Calculated properties

GLLB-SC gives the (11-20) surface of Ga2PAs in P3m1 (7.8 Å film) a theoretical E$_{g}$ of 2.62 eV. In experiments on bulk Ga2PAs (alloy, F-43m), the band gap is 2.0 eV (300 K).

PBEsol gives In$_{4}$CuMn in I422, no. 97 (remark: not the ground state) a theoretical E$_{g}$ of 0.00 eV.

optB88-vdW gives a slab cut parallel to the (001) plane of RbBH$_{4}$ (around 10 Å in thickness, indices relative to the ordered structure's axes, outermost H exchanged for F) a theoretical E$_{g}$ of 5.76 eV.

PBEsol gives wurtzite MgS in P6$_{3}$mc, no. 186 a theoretical E$_{g}$ of 3.32 eV.

HSE06@PBE predicts that a 2D form of Sn$_{2}$SSe in Pmc2$_{1}$, no. 26 (1-layer) has a theoretical E$_{g}$ of 1.73 eV.

LDA gives PrFe₂GaSb(100) in No. 107 (6.1 Å thick film) (remark: doubtful; 4f levels left out) a theoretical E$_{g}$ of 0.00 eV.

r2SCAN+D3(BJ) gives a 2D form of MoWO$_{4}$ in Cm, no. 8 (1-layer) a theoretical E$_{g}$ of 1.25 eV.

r2SCAN predicts that a (110)-oriented NbC surface in F$\bar{4}$3m, no. 216 (10.2 Å slab) has a theoretical E$_{g}$ of 0.00 eV. As measured, bulk NbC (Fm-3m) has a band gap of 0 eV (a metal, no gap).

LDA predicts that the (11-20) surface of Al2CS in R3m (8.5 Å film) has a theoretical E$_{g}$ of 0.00 eV.

PBE0@PBE predicts that a (010)-oriented Ga$_{2}$BaAs$_{2}$ surface in P2$_{1}$/c, no. 14 (10.1 Å slab) has a theoretical E$_{g}$ of 1.70 eV.

HSE06 gives WSSe in P-3m1 a theoretical E$_{g}$ of 1.24 eV. In experiments on WSSe (P3m1), the optical gap is 1.9 eV (film, 1 layer, 0 K, photoluminescence).

HSE06 predicts that AlB$_{3}$P$_{4}$ in P$\bar{4}$3m, no. 215 has a theoretical E$_{g}$ of 1.81 eV.

PBE gives Ru$_{3}$OsP$_{8}$ in C2/m, no. 12 a theoretical E$_{g}$ of 0.54 eV.

PBEsol predicts that a slab cut parallel to the (110) plane of InMg (t$_{film}$ ≈ 9 Å, surface ∥ parent {100}_cubic) has a theoretical E$_{g}$ of 0.00 eV.

revPBE predicts that a (010)-oriented PtHfSi$_{2}$ surface in Pmn2$_{1}$, no. 31 (11.5 Å slab) has a theoretical E$_{g}$ of 0.00 eV.

PBE predicts that a 2D form of rhombohedral Bi$_{2}$Se$_{3}$ (3L) has a theoretical E$_{g}$ of 0.39 eV. Experiment gives Bi2Se3 (tetradymite-type layered, R-3m) an optical gap of 0.58 eV (few layers, film, 4 layers, optical absorption).